DFT results

Task: estimate the PBEsol result for ramsdellite TiO2 in Pnma, orthorhombic (biaxially strained by +1.2% in the (100) plane).
Answer: calculated smallest direct gap 2.651 eV
Experimentally, unstrained TiO2 (anatase, I41/amd) has a smallest direct gap of 3.5 eV.

Q: What does r2SCAN give for Pb2SnMgSe4 in Pm, monoclinic?
A: The calculated smallest direct gap is 1.605 eV.

Q: What does HSE06 give for Tl2SCl4IBr in I4mm, tetragonal?
A: The calculated smallest direct gap is 2.528 eV.

Q: What does DD-r²SCANH give for LuO2 in C2/m, monoclinic?
A: The calculated smallest direct gap is 7.140 eV.

Q: What does HSE06 give for BaV2As2O11 in R-3m (on the lattice of BaTa2As2O11)?
A: The calculated smallest direct gap is 1.534 eV.

Q: What does PBE0 give for Mg3Zn2Te5 in I-4m2, tetragonal?
A: The calculated smallest direct gap is 3.186 eV.

Task: estimate the HSE06 result for TlAlS2 in C2/c, monoclinic (remark: doubtful: it relaxed to a cell whose proportions differ from the given one's by over 8%).
Answer: calculated smallest direct gap 3.296 eV

Q: What does HSE06 give for In2GaN3 in P-3m1 (at 10 GPa)?
A: The calculated smallest direct gap is 2.115 eV.

Task: estimate the r²SCAN+rVV10 result for Lu7InO12 in Pm.
Answer: calculated smallest direct gap 2.984 eV

Q: What does r²SCANh give for TlAsF4 in C2, monoclinic?
A: The calculated smallest direct gap is 5.670 eV.

Q: What does HSE06 give for β-Mg2Si (biaxially strained by +3% in the (110) plane)?
A: The calculated smallest direct gap is 2.058 eV.
Experimentally, unstrained Mg2Si (antifluorite, Fm-3m) has a smallest direct gap of 2.27 eV (E0 transition at k = 0, tentative assignment, electroreflectance).

Q: What does RS-DDH give for Cs3TeH in Pm-3m, cubic?
A: The calculated smallest direct gap is 3.603 eV.

Q: What does rev-vdW-DF2 give for CsRbCd2P2 in P4mm (+1.6% biaxial strain in the (001) plane, other dimensions held)?
A: The calculated smallest direct gap is 0.451 eV.

Task: estimate the DD-r²SCANH result for CsRbPb2F6 in Pm, monoclinic.
Answer: calculated smallest direct gap 7.394 eV

Q: What does WC give for CaLa2SnO6 in R3, rhombohedral?
A: The calculated smallest direct gap is 4.120 eV.

Q: What does HSE06 give for Mg3Zn4S5Se2 in R3m, rhombohedral (+1.2% [0001]/[11-20] shear strain)?
A: The calculated smallest direct gap is 2.950 eV, the energy relative to the unstrained cell is 0.194 meV/atom and the shear stress is 0.235 GPa.

Q: What does HSE06 give for Cd2Zn3S2Te3 in R3m, rhombohedral (biaxially strained by +2.4% in the (0001) plane)?
A: The calculated smallest direct gap is 1.101 eV, the energy relative to the unstrained cell is 9.012 meV/atom and the mean in-plane stress, positive in tension is 2.115 GPa.

Q: What does DD-r²SCANH give for Li2SrS2 in P-3m1 (on the lattice of Li2SrSe2)?
A: The calculated smallest direct gap is 5.248 eV.

Q: What does r2SCAN give for CuInSSe in I2_12_12_1, orthorhombic (uniaxial ε_[001] = -2.25%, ε_⊥ = 0)?
A: The calculated smallest direct gap is 0.233 eV.
In the lab, unstrained CuInSSe (alloy, I-42d) shows a band gap of 1.2 eV.

Task: estimate the HSE06 result for B6NP5 in Pmm2, orthorhombic.
Answer: calculated smallest direct gap 1.768 eV

Q: What does GW (G0W0 from PBE) give for Mg3HgS4 in P-43m, cubic (at 1 gigapascals)?
A: The calculated smallest direct gap is 3.274 eV.

Q: What does HSE06 give for CdZn5O6 in C222, orthorhombic (lattice fixed to that of MgZn5O6)?
A: The calculated smallest direct gap is 2.107 eV.

Task: estimate the HSE06 result for Fr6S2IBr in P-6m2.
Answer: calculated smallest direct gap 2.313 eV

Q: What does DD-RSH-CAM give for cubic perovskite CsMgCl3 (at 4 gigapascals)?
A: The calculated smallest direct gap is 7.829 eV.
Experiment gives CsMgCl3 (P63/mmc) at ambient pressure a band gap of 8.5 eV.

Task: estimate the rVV10 result for C2H2O4 in P21/c (at 4 GPa).
Answer: calculated smallest direct gap 3.266 eV

Q: What does HSE06 give for MgZnSSe in R3m, rhombohedral (biaxially strained by -1.5% in the (10-10) plane)?
A: The calculated smallest direct gap is 2.727 eV.

Q: What does TPSSh give for Rb2AcYSe4 in P2/m, monoclinic?
A: The calculated smallest direct gap is 2.888 eV.

Q: What does PBEsol give for GeSi3 in P-4m2, tetragonal (+4.5% [100]/[001] shear strain) (remark: doubtful: the gap is so narrow that the bands may be crossed or inverted)?
A: The calculated smallest direct gap is 0.488 eV.

Q: What does PBEsol+D3(BJ) give for InGa2N3 in I-4m2, tetragonal (-1.5% uniaxial strain parallel to [001])?
A: The calculated smallest direct gap is 0.758 eV.

Task: estimate the HSE06 result for Sc2Se3 in P2_1/m, monoclinic.
Answer: calculated smallest direct gap 1.709 eV
Experimentally, Sc2Se3 (Fddd) has a band gap of 2.13 eV.

Q: What does HSE06 give for CdBe4S2Se3 in Imm2, orthorhombic?
A: The calculated smallest direct gap is 3.129 eV.

Q: What does evGW0@r²SCAN give for beta-Ga2O3 (+2% uniaxial strain parallel to [010])?
A: The calculated smallest direct gap is 4.615 eV.
When unstrained Ga2O3 (β, C2/m) is measured, the smallest direct gap is 4.9 eV (ARPES).